First-principles data

Within r2SCAN+D3(BJ), hexagonal tungsten molybdenum sulfide WMoS₄ [P6̄m2, hexagonal] (under uniaxial strain of +0.5% in the [0001] direction) (remark: without LO-TO splitting) is found to have a highest Γ-point phonon frequency of 474 cm-1.
tetragonal YBaCuCrO₅ [P4mm, tetragonal] was studied in PET-OMat-S (machine-learned potential), where its G_Hill equals 57.30 GPa, its Hill-averaged Young's modulus equals 145.1 GPa, its C11 equals 271.0 GPa, its C12 equals 136.5 GPa, its C13 equals 55.91 GPa and its C33 equals 86.88 GPa.
Within MS2, cubic Sr-Sn compound SrSn₃ [Pm3̄m, cubic] is found to have a theoretical bandgap of 0.00 eV.
Within r²SCAN, orthorhombic ZnSnN₂ [Pna2₁, orthorhombic] is found to have an average volume per atom of 13.5 Å3/atom.
SrRu2HfO6 [Fm-3m] was studied in GGA-PBEsol, where its heat of formation equals -1.45 eV per atom.
Within LDA, monoclinic SnGeTi₄O₁₂ [C2, monoclinic] (remark: doubtful) is found to have a CBM effective mass of 1.81 mₑ.
Experimentally, Sr2CoTeO6 (P21/c) has an ordered moment of 2.25 μB (for Co, 4 K, neutron powder diffraction). Sr2CoTeO6 [P21/c] was studied in PBE+U, where its largest on-site spin moment equals 2.710 μB.
As measured, MgGeN2 (Pna21) has a band gap of 4.28 eV (film, optical transmittance). Within HSE06@PBE, MgGeN2 [P3m1] (+3% uniaxial strain along [0001]) is found to have a theoretical minimum vertical band gap of 1.458 eV.
trigonal indium gallium aluminum nitride InGa₃Al₂N₆ [P3m1, trigonal] (+2.25% biaxial strain parallel to (0001), zero out-of-plane strain) was studied in PBE0@PBE, where its theoretical minimum vertical band gap equals 2.765 eV.
Within GGA-PBE, orthorhombic Fe-Mn-Pd-Ni compound Fe₂MnPd₂Ni₃ [Pmm2, orthorhombic] (remark: not the ground state) is found to have a net spin moment of 1.55 μB/atom.
Within LDA, tetragonal Ga₂PSb [P4̄m2, tetragonal] (remark: without LO-TO splitting) is found to have a highest Γ-point phonon frequency of 333 cm-1.
Within rev-vdW-DF2, rhombohedral Mn₂P₂S₃Se₃ [R3, rhombohedral] ((0001) plane strained biaxially by -0.5%) is found to have a net spin moment of 0.00 μB/atom.
orthorhombic tantalum titanium carbide Ta₂TiC₃ [Immm, orthorhombic] was studied in revPBE, where its theoretical bandgap equals 0.00 eV.
orthorhombic rubidium tantalum oxide RbTa₂O₅ [Cmmm, orthorhombic] was studied in r2SCAN+rVV10 (remark: doubtful: a missing or small moment may come from starting with too little spin, or none), where its theoretical bandgap equals 0.00 eV.
When unstrained Cu2CoSnSe4 (I-42m) is measured, the volume is 22.72 Å³/atom (diffraction). Cu2CoSnSe4 [Fmm2] (+3% uniaxial strain along [001]) was studied in GGA-PBEsol, where its average volume per atom equals 21.9 Å3/atom.
Within LDA+U, Sr2TiSnO6 [I4/m] (on the lattice of Sr2ZrSnO6) (remark: doubtful) is found to have an orientationally averaged effective hole mass (harmonic average) of 1.797 mₑ.
cubic magnesium yttrium arsenide Mg₃Y₂As₄ [P4̄3m, cubic] ((001) plane strained biaxially by +0.75%) was studied in GGA-PBE, where its orientationally averaged effective hole mass (harmonic average) equals 0.486 mₑ, its E_strained − E_unstrained equals 0.811 meV atom⁻¹ and its ⟨σ∥⟩ (tension positive) equals 0.601 GPa.
Within PBE+U, FeSiO3 [C2/c] is found to have a largest on-site spin moment of 3.770 μB.
cubic sodium hydride NaH [Fm3̄m, cubic] (under uniaxial strain of +2.4% in the [001] direction) was studied in LDA (remark: doubtful), where its orientationally averaged effective hole mass (harmonic average) equals 1.361 mₑ.
orthorhombic Ge₄Se₃S [Cmc2₁, orthorhombic] was studied in rev-vdW-DF2, where its average volume per atom equals 22.9 Å3/atom.
NaSbCl2I2 [P3m1] (at 3 GPa) was studied in r²SCAN, where its theoretical bandgap equals 1.45 eV.
Measurements on unstrained SiC (fcc, F-43m) find a = 4.35 Å. Measurements on unstrained SiC (β, F-43m) find a density of 3.16 g/cm³. 3C-SiC ((111) plane strained biaxially by +1%) was studied in GGA-PBEsol, where its cell parameter a equals 4.385 angstrom, its theoretical density equals 3.159 g/cm3, its nearest-neighbor distance averaged over all atoms equals 1.890 angstrom, its distance from carbon to the closest atom in its first coordination shell equals 1.890 angstrom, its distance from C to its farthest first-shell neighbor equals 1.902 angstrom and its lattice strain Δd/d0 of the (111) planes equals -0.210 %.
InGa3Al2Sb6 [P3m1] was studied in PBE+D3, where its theoretical bandgap equals 0.00 eV.
orthorhombic tungsten molybdenum oxide W₂MoO₉ [Cmmm, orthorhombic] ((001) plane strained biaxially by -1.5%) was studied in HSE06@PBE, where its theoretical bandgap equals 1.87 eV.